DFT results

Within HSE06, intermetallic MoRuNi<sub>2</sub> (I-4m2, No. 119) is found to have a V/N of 12.3 Å³/atom.
Within r2SCAN, Mn4GaC (I422) (remark: not the ground state; doubtful) is found to have a crystallographic density D<sub>x</sub> of 8.270 g/cc, an average nearest-neighbor distance ⟨d<sub>NN</sub>⟩ of 2.168 Å, a lattice parameter a of 5.349 Å, a c-axis lattice parameter of 4.232 Å and an avg. NN distance at the Ga site (10 neighbors) of 2.270 Å.
Experiment gives unstrained HgS (P3221) a band gap of 2.0 eV. Within HSE06+D3(BJ), α-HgS (+3% biaxial strain in the (0001) plane, other dimensions held) is found to have a calculated smallest direct gap of 2.443 eV, a strain energy E<sub>s</sub> of 5.371 meV per atom and an average in-plane stress (tensile positive) of 1.248 GPa.
BaPd2Sn2 (C2/m) (+0.8% uniaxial strain along [100]) was studied in PBEsol, where its lowest ω<sub>opt</sub>(Γ) (< 0 if imaginary) equals 54.80 cm⁻¹.
LiHgBiF6 (P3) was studied in SevenNet-0 (machine-learned potential), where its V/N equals 12.9 Å³/atom.
Hg<sub>4</sub>Se<sub>3</sub>Te (R-3m, No. 166) was studied in r2SCAN+rVV10, where its V/N equals 24.2 Å³/atom.
intermetallic ZnLaSn (P4/nmm, No. 129) (on the lattice of MgLaSn) was studied in r2SCAN, where its average nearest-neighbor distance ⟨d<sub>NN</sub>⟩ equals 3.070 Å and its avg. NN distance at the Zn site (12 neighbors) equals 3.199 Å.
Within r2SCAN, NaAlAsH (P63mc) (+2% uniaxial strain along [11-20]) is found to have a static dielectric constant of 10.2.
Within r2SCAN, AlGaN2 (R3m) (+0.8% biaxial strain in the (0001) plane) is found to have a lattice parameter a of 3.160 Å, a c-axis lattice parameter of 30.64 Å, a crystallographic density D<sub>x</sub> of 4.689 g/cc, an average nearest-neighbor distance ⟨d<sub>NN</sub>⟩ of 1.913 Å, a minimum distance from N to its nearest neighbors of 1.885 Å and a distance from N to its farthest first-shell neighbor of 1.961 Å.
Within MEAM (force field), Pt3Al (Pm-3m) (-0.8% biaxial strain in the (110) plane) is found to have a strain energy E<sub>s</sub> of 2.054 meV per atom and an average in-plane stress (tensile positive) of -2.845 GPa.
Within r2SCAN, Zr2VC2N (I4/mmm) is found to have a crystallographic density D<sub>x</sub> of 6.329 g/cc, an average nearest-neighbor distance ⟨d<sub>NN</sub>⟩ of 2.119 Å, a lattice parameter a of 3.267 Å, a c-axis lattice parameter of 13.35 Å and an avg. NN distance at the V site (6 neighbors) of 2.240 Å.
CsRbLiGaH6 (P3m1) was studied in r2SCAN+SOC, where its formation energy equals -0.25 eV per atom.
Within PET-OMAD-S (machine-learned potential), the strontium thallium phosphide SrTl<sub>2</sub>P<sub>2</sub> (P6<sub>3</sub>/mmc, No. 194) is found to have a formation energy of -0.37 eV per atom.
the scandium rhodium hydride ScRhH<sub>6</sub> (R-3m, No. 166) was studied in HSE06, where its calculated electronic band gap equals 0.70 eV.
Within HISS+SOC, intermetallic IrRh (R-3m, No. 166) is found to have a D(E) averaged from about 0.2 eV below to about 0.2 eV above E<sub>F</sub> of 0.696 states/eV per atom and a ⟨v<sub>F</sub>⟩ of 7.789 10⁵ m/s.
Zr<sub>3</sub>SeS<sub>5</sub> (R3, No. 146) (+1% biaxial strain in the (0001) plane) was studied in rVV10, where its V/N equals 24.0 Å³/atom.
Within r2SCAN, the lanthanum yttrium copper silicide LaYCu<sub>2</sub>Si<sub>2</sub> (P-3m1, No. 164) is found to have a (ρλ)_c of 55.59 10⁻¹⁶ Ω m².
Within r2SCAN, the yttrium gallium aluminum nitride YGaAl<sub>2</sub>N<sub>4</sub> (P-42m, No. 111) is found to have a hole conductivity effective mass (directional harmonic mean) of 1.555 m₀.
cubic MgO<sub>2</sub> (+3% uniaxial strain along [001], other dimensions held) was studied in MACE-MPA-0 (machine-learned potential), where its lowest ω<sub>opt</sub>(Γ) (< 0 if imaginary) equals 180.8 cm⁻¹.
Within PBEsol, Al<sub>8</sub>NP<sub>7</sub> (P-4m2, No. 115) (at 3 GPa) is found to have a lowest ω<sub>opt</sub>(Γ) (< 0 if imaginary) of 114.0 cm⁻¹, a mean phonon thermal conductivity κ<sub>ph</sub> at a temperature of 300 K of 39.67 W/m·K, a lattice thermal conductivity κ<sub>⊥</sub> (normal to c) at room temperature of 40.62 W/m·K, a κ<sub>L</sub>,c(300 K) of 37.78 W/m·K and an average κ<sub>L</sub> at room temperature (isotopically pure) of 39.68 W/m·K.
Within HSEsol, intermetallic Sc<sub>2</sub>HfPt<sub>2</sub> (P-3m1, No. 164) is found to have a V/N of 20.1 Å³/atom.
the strontium calcium selenide Sr<sub>2</sub>CaSe<sub>3</sub> (P-3m1, No. 164) was studied in r2SCAN, where its lowest ω<sub>opt</sub>(Γ) (< 0 if imaginary) equals 79.94 cm⁻¹, its mean phonon thermal conductivity κ<sub>ph</sub> at a temperature of 300 K equals 8.191 W/m·K, its lattice thermal conductivity κ<sub>⊥</sub> (normal to c) at room temperature equals 8.243 W/m·K, its κ<sub>L</sub>,c(300 K) equals 8.087 W/m·K and its average κ<sub>L</sub> at room temperature (isotopically pure) equals 8.623 W/m·K.
the sodium palladium oxide Na<sub>2</sub>PdO<sub>3</sub> (C2/m, No. 12) was studied in PBEsol, where its bulk modulus B<sub>0</sub> equals 101 GPa.
GeBiTe<sub>3</sub> (R-3, No. 148) was studied in rVV10 (remark: without LO-TO splitting), where its highest optical phonon frequency at Γ equals 264 cm⁻¹.